GGA-PBE predicts that tetragonal barium titanium zirconium oxide Ba2TiZrO6 [P4/mmm, No. 123] has a calculated band-gap energy of 1.89 eV. Experimentally, Ba2TiZrO6 (alloy, Pm-3m) has a band gap of 3.3 eV (diffuse reflectance).
r²SCAN gives monoclinic ordered In0.875Al0.125N [Pm, No. 6] an atomic volume of 14.9 Å³/atom.
MACE-MPA-0 (machine-learned potential) gives monoclinic Zr4Al2SbP [Pm, No. 6] ((001) biaxial strain, ε = +3%) an atomic volume of 19.9 Å³/atom.
GGA-PBEsol gives orthorhombic ordered Al0.5In0.5N [Cmmm, No. 65] a mass density of 6.697 g/cm³, a mean nearest-neighbour distance of 2.113 Å, a lattice parameter a of 6.163 Å, a lattice parameter b of 12.36 Å, a lattice parameter c of 4.423 Å and a mean bond length between the Al site and its 6 nearest neighbours of 2.131 Å.
PBE0@PBE gives MgZnSnSiO6 [R3] a calculated direct band gap of 5.199 eV.
GGA-PBE gives a free-standing 2D crystal of Sn3Se5S (biaxially strained in plane by -1%) an average electron effective mass of 0.34 m_0.
GGA-PBEsol predicts that hexagonal tantalum tungsten molybdenum carbide TaW2Mo2C5 [P-6m2, No. 187] (P-6m2 ordering, 13% unlike pairs) has a mass density of 12.72 g/cm³, a mean nearest-neighbour distance of 2.186 Å, a lattice parameter a of 2.919 Å and a lattice parameter c of 28.32 Å.
rVV10 predicts that tetragonal lead zirconium hafnium oxide Pb2ZrHfO6 [P4mm, No. 99] has an atomic volume of 14.8 Å³/atom.
PET-OMAD-S+D3(BJ) (machine-learned potential) predicts that monoclinic ScSbSeTe2 [P2_1/m, No. 11] ((001) biaxial strain, ε = -4.5%) has an energy relative to the unstrained structure of 26.14 meV atom⁻¹ and a direction-averaged in-plane stress σip (positive for tension) of -3.636 GPa.
PET-OMAD-S (machine-learned potential) predicts that Mn [Fm-3m] (at 6 GPa) has an atomic volume of 10.1 Å³/atom. Experimentally, Mn (I-43m) at ambient pressure has a volume of 12.20 Å³/atom (diffraction).
SevenNet-l3i5+D3(BJ) (machine-learned potential) predicts that CaSnO2 [P4mm] (remark: without LO-TO splitting) has a highest optical phonon frequency at Γ of 428 cm-1.
BLYP gives tetragonal tungsten vanadium nitride W4VN5 [I4/m, No. 87] a density of states N(E) averaged over approximately EF ± 0.2 eV of 0.528 states/eV per atom, a spin polarisation near the Fermi level of 56.00 % and a highest spin magnetic moment among all atomic sites of 1.866 Bohr magnetons.